DFT results

In experiments on unstrained FeS2 (pyrite, Pa-3), the bulk modulus is 147.4 GPa. At the GGA-PBEsol level, FeS2 (iron disulphide) [#58] (keeping the FeSe2 lattice) shows a K0 of 53 GPa.
As measured, HfO2 (P21/c) has a bulk modulus of 195 GPa (X-ray diffraction under pressure). At the MACE-MPA-0+D3(BJ) (machine-learned potential) level, monoclinic hafnium dioxide [#14] shows a K0 of 194 GPa.
According to CHGNet 0.3.0 (machine-learned potential), La2RuAlO6 [P4/mmm] has a K0 of 190 GPa.
At the PET-MAD-S 1.6 (machine-learned potential) level, In3B5As8 [#6] shows a K0 of 29 GPa.
At the PET-OMAD-S+D3(BJ) (machine-learned potential) level, Al3Se2S [#8] shows a K0 of 38 GPa.
At the LDA level, β-PtAl shows a K0 of 215 GPa.
According to MACE-MPA-0 (machine-learned potential), Sc2GaAlN4 [P3m1] has a K0 of 153 GPa.
According to MACE-MPA-0+D3(BJ) (machine-learned potential), CdZnSn2O6 [#146] has a K0 of 143 GPa.